DFT results

Compound, Symmetry, Case, Functional, Remark, Result, expt.
ordered GaP0.2As0.2Sb0.6, "R3m, #160", ε_biax = +1.6% in the (10-10) plane, r2SCAN, -, lattice constant c 52.02 Å; density 5.148 g/cm³; mean distance to the nearest neighbour 2.519 Å; shortest distance from P to its first shell of neighbours 2.383 Å; longest distance from P to its first shell of neighbours 2.532 Å; strain normal to the (10-10) plane -0.992 %, -
Al2GaB6, "R-3m, #166", -, SG4, without LO-TO splitting, highest zone-center phonon frequency 960 cm⁻¹, -
AgAl2S3I, "Cm, #8", -, r2SCAN, -, volume 24.6 Å³ per atom, -
LaAgNiZn, "R3m, #160", -, PBEsol, -, volume 19.6 Å³ per atom, -
Ba2AuO2F, R-3m, -, PBEsol, -, bulk modulus 48 GPa, -
cubic SnO2, "Pa-3, #205", "ε_[111] = +1%, uniaxial", r2SCAN, without LO-TO splitting, highest zone-center phonon frequency 652 cm⁻¹, "unstrained SnO2 (rutile, P42/mnm): highest zone-centre phonon 779.5 cm⁻¹ (powder, 80 K, Raman spectroscopy)"
Pt2Cu2AsPS4, "Cm, #8", at 12 gigapascals, HSE06, -, volume 15.7 Å³ per atom, -
NaK2OCl, P4/mbm, -, LDA, doubtful, hole mass (harmonic mean over directions) 1.284 m_e, -
Na2HgSiS4, "I-42m, #121", "ε_[110] = -1.5%, uniaxial", HISS, without LO-TO splitting, highest zone-center phonon frequency 560 cm⁻¹, -
ZrWV2, "Fm-3m, #225", -, PBEsol, -, elastic Debye temperature 256.2 K, -
Sc2AgSn, Fm-3m, -, PET-OMat-S (machine-learned potential), -, volume 21.5 Å³ per atom, -
TaNbNi2, P4/mmm, -, HSE06, -, density of states within about 0.2 eV of the Fermi level 0.688 states/eV per atom, -